Calculated properties

Task: estimate the rMS-RPBEl result for ScAg2InO4 (P-3m1, No. 164).
Answer: atomic volume 14.8 A^3/atom

Task: estimate the vdW-DF3-opt1 result for AlSiCN (P3m1, No. 156) (biaxial ε_∥ = -1.5%, (11-20) plane).
Answer: atomic volume 10.3 A^3/atom

Task: estimate the LDA result for YMoGe (P4/nmm, No. 129).
Answer: atomic volume 18.8 A^3/atom

Task: estimate the r2SCAN+rVV10 result for germanium tetrafluoride (GeF4) (I-43m, No. 217).
Answer: atomic volume 14.2 A^3/atom
Experiment gives GeF4 (I-43m) a volume of 16.50 Å³/atom (diffraction).